First-principles data

LaH2 (P42/mnm); TPSS; density of states within about 0.2 eV of the Fermi level: 0.493 states/eV per atom
wurtzite HgTe; PBE; volume: 36.6 Å³/atom; vs experiment: HgTe (F-43m): volume = 34.01 Å³/atom (diffraction)
Ge₅Si (Imm2), +1.5% biaxial strain in the (001) plane; optB86b-vdW; volume: 23.6 Å³/atom
Bi₂FeAlO₆ (C2/m), at 8 GPa; PBEsol; density of states within about 0.2 eV of the Fermi level: 0.274 states/eV per atom; spin polarisation near the Fermi level: -59.08 %
MnFeNi₂ (Pmmm), -1% biaxial strain in the (001) plane; AM05; density of states within about 0.4 eV of the Fermi level: 0.977 states/eV per atom; largest spin moment on one atom: 2.801 μB
α-ThSi2-type LaSi₂; r2SCAN; lattice constant a: 4.371 Å; lattice constant c: 13.69 Å; density: 4.954 g/cm³; mean distance to the nearest neighbour: 2.603 Å; shortest distance from Si to its first shell of neighbours: 2.333 Å; longest distance from Si to its first shell of neighbours: 2.442 Å; vs experiment: a = 4.31, c = 13.8 Å (β, α-ThSi2 type), density = 5.05 g/cm³ (α-ThSi2 type)
HgSnSeTe (R3m); PBEsol; density of states within about 0.2 eV of the Fermi level: 0.401 states/eV per atom
Ba2SrPbO (P4/mmm), +1.2% biaxial strain in the (001) plane; PBEsol (remark: doubtful); energy relative to the unstrained cell: 1.769 meV/atom